Calculated properties

Fe₃Cu (space group P4/mmm, tetragonal) (using the Fe₃Ir cell parameters) was studied in PBEsol, where its magnetization M equals 1.91 μB per atom. BaLa₂Ir (space group R3̄m, rhombohedral) (biaxially strained by -0.5% in the (0001) plane) was studied in HSE06, where its V/N equals 41.6 A^3/atom. MgAgInTe₃ (space group Cm, monoclinic) (using the MgAgGaTe₃ cell parameters) was studied in PBEsol, where its calculated minimum vertical band gap equals 0.532 eV. Within r2SCAN, LiNbRuSi (space group F-43m) is found to have a K_0 of 190 GPa. SrGaSiH (space group P3m1) (-2.4% biaxial strain in the (10-10) plane) was studied in r2SCAN (remark: without LO-TO splitting), where its highest Γ-point phonon frequency equals 1201 cm-1. Within r2SCAN, rock-salt hafnium nitride is found to have a K_0 of 284 GPa. Measurements on it find a bulk modulus of 306 GPa (rock salt). Ti₃TaCo₄ (space group R3̄m, rhombohedral) was studied in PET-OMat-S (machine-learned potential), where its shear modulus (VRH average) equals 30.26 GPa, its polycrystalline Young's modulus (Hill) equals 85.63 GPa, its elastic modulus C11 equals 220.9 GPa, its elastic modulus C12 equals 113.7 GPa, its elastic modulus C13 equals 159.5 GPa and its elastic modulus C33 equals 214.5 GPa. Within HSE06, ordered Hg₀.₇₅Zn₀.₂₅S₀.₂₅Te₀.₇₅ (space group R3m, rhombohedral) is found to have a formation energy of -0.35 eV/atom. Within r2SCAN, Zr4VN5 (space group R-3m) is found to have a density of states N(E) averaged over approximately E_F ± 0.2 eV of 0.449 states/eV per atom. VRuCoGa (space group F-43m) was studied in RPA@PBEsol (remark: doubtful: it includes the strain energy of another functional's geometry), where its formation energy equals -0.36 eV/atom. Within HSE06, NbW2S4Se2 (space group P-3m1) (remark: doubtful: it includes the strain energy of another functional's geometry) is found to have a formation energy of -0.62 eV/atom. Within PBEsol, aluminum (Al) (space group Im3̄m, cubic) is found to have a density of states N(E) averaged over approximately E_F ± 0.2 eV of 0.423 states/eV per atom and a mean Fermi velocity ⟨v_F⟩ of 16.21 10⁵ m/s. Sn2Ge5Se3Te4 (space group Cm) (+3% biaxial strain in the (100) plane) was studied in HSE06, where its calculated minimum vertical band gap equals 0.328 eV. Within EV93, C₁₀H₁₀Br₂N₂ (space group P1̄, triclinic) (at p = 3 GPa) is found to have an electron effective mass of 2.13 m_0. Within HISS, Hg₂BeTe₃ (space group P3̄m1, trigonal) is found to have a V/N of 24.8 A^3/atom. Cs₂Cu₂ZrTe₄ (space group C222, orthorhombic) was studied in TASK, where its calculated VBM–CBM gap equals 1.31 eV. Within rSCAN, niobium arsenide (NbAs) (space group I4₁md, tetragonal) ([001]–[110] shear strain: +3.38%) is found to have a calculated VBM–CBM gap of 0.00 eV. Experiment gives unstrained NbAs (I41md) a band gap of 0 eV (metallic, no gap). L12 VPt₃ (at p = 6 GPa) was studied in v2-sregTM, where its magnetization M equals 0.32 μB per atom. Measurements on VPt3 (Cu3Au type, Pm-3m) at ambient pressure find a saturation moment per atom of 0.0253 μB (atomically ordered). Within LDA, Y₃N₂ (space group R3̄m, rhombohedral) is found to have a V/N of 17.6 A^3/atom. Within SG4, tetragonal Mo2B (space group I4/mcm) is found to have a formation energy of -0.38 eV/atom. As measured, it has a formation enthalpy of -106.8 kJ/mol (tetragonal). Within LDA, Fe₂Mn (space group C2/m, monoclinic) (uniaxial strain ε = +3% along [010]) is found to have a density of states N(E) averaged over approximately E_F ± 0.4 eV of 1.166 states/eV per atom and a maximum atom-resolved spin moment of 1.788 μB. Co4Pt3Ni3 (space group P3m1) was studied in PET-OMat-S (machine-learned potential), where its V/N equals 12.6 A^3/atom. Within PBEsol, Ti3MoCo2 (space group P-3m1) is found to have a formation energy of -0.35 eV/atom. Within AM05, Ag₂Au₅ (space group R3̄m, rhombohedral) is found to have a formation energy of -0.03 eV/atom.